We ran rev-vdW-DF2 on ZrSSe [P3m1] and found that its mean atomic volume is 24.0 Å³/atom. We ran r2SCAN on Ba2PbNb3O9 [P4/mmm] (under 5 GPa pressure) and found that its mean atomic volume is 13.3 Å³/atom. When Mn3CuAs2 [Pnma] is calculated with PBE, the mean atomic volume is 13.7 Å³/atom. We ran PET-OMat-S (machine-learned potential) on Mo6LiS8 [R-3] and found that its mean atomic volume is 18.4 Å³/atom. We ran PBEsol on W3MoO12 [Pmm2] and found that its mean atomic volume is 13.9 Å³/atom. We ran MACE-MPA-0 (machine-learned potential) on La2YLuO6 [Pm] (-3% strain applied along the [100] axis) and found that its mean atomic volume is 14.7 Å³/atom. When silica (SiO2) [P6222] (-0.5% isotropic strain within the (0001) plane) is calculated with non-SCC DFTB (tight binding), the mean atomic volume is 13.0 Å³/atom. Experimentally, unstrained SiO2 (P6222) has a volume of 13.23 Å³/atom (diffraction). When FePtPdNi [Pmmm] (-1.2% isotropic strain within the (001) plane) is calculated with EAM (force field), the mean atomic volume is 12.8 Å³/atom. When tin dioxide (SnO2) [P3221] is calculated with SevenNet-0 (machine-learned potential), the mean atomic volume is 17.7 Å³/atom. As measured, SnO2 (P42/mnm) has a volume of 11.91 Å³/atom (diffraction). When cubic perovskite AlBiO3 [Pm-3m] is calculated with r2SCAN+rVV10, the mean atomic volume is 10.5 Å³/atom. We ran PET-OMat-S (machine-learned potential) on wurtzite indium nitride and found that its mean atomic volume is 16.1 Å³/atom. When it is measured, the volume is 15.39 Å³/atom (diffraction). We ran PBEsol on Y2InGaO6 [R3] and found that its mean atomic volume is 12.7 Å³/atom. When Ba2CaWS6 [I4/m] is calculated with PBE, the mean atomic volume is 25.3 Å³/atom. When InGa2AlSb4 [P1] is calculated with r2SCAN, the mean atomic volume is 30.5 Å³/atom. We ran MACE-MPA-0 (machine-learned potential) on TaNb4C5 [C2/m] and found that its mean atomic volume is 11.4 Å³/atom. When ScCo3B2 [P6/mmm] (-0.75% isotropic strain within the (11-20) plane) is calculated with PET-MAD-S 1.6 (machine-learned potential), the mean atomic volume is 9.9 Å³/atom. When unstrained ScCo3B2 (P6/mmm) is measured, the volume is 10.27 Å³/atom (diffraction). When Ni2PtCuAl2 [P-4m2] (under 5 GPa pressure) is calculated with PBEsol, the mean atomic volume is 14.5 Å³/atom. When Ni2AgSn [Fm-3m] is calculated with r2SCAN, the mean atomic volume is 14.3 Å³/atom. We ran PW91 on NbMoN2 [P-6m2] (-2% isotropic strain within the (0001) plane) and found that its mean atomic volume is 10.3 Å³/atom. We ran AM05 on YAlO3 [R32] and found that its mean atomic volume is 11.4 Å³/atom. When YAlO3 (P63/mmc) is measured, the volume is 12.34 Å³/atom (diffraction). We ran LDA on gamma-GaSe [R3m] (+2.4% biaxial strain in the (0001) plane) and found that its mean atomic volume is 24.1 Å³/atom. Experiment gives unstrained GaSe (P63/mmc) a volume of 24.13 Å³/atom (diffraction). When Sn3GeO8 [C2/m] (-2.4% strain applied along the [010] axis) is calculated with PET-OMat-S (machine-learned potential), the mean atomic volume is 11.8 Å³/atom. When PtNi3Ge4 [Pm] is calculated with AM05, the mean atomic volume is 13.9 Å³/atom. We ran PET-OMat-S (machine-learned potential) on ZrTi2Mo2N5 [C2/m] (-1% biaxial strain in the (001) plane) and found that its mean atomic volume is 10.3 Å³/atom.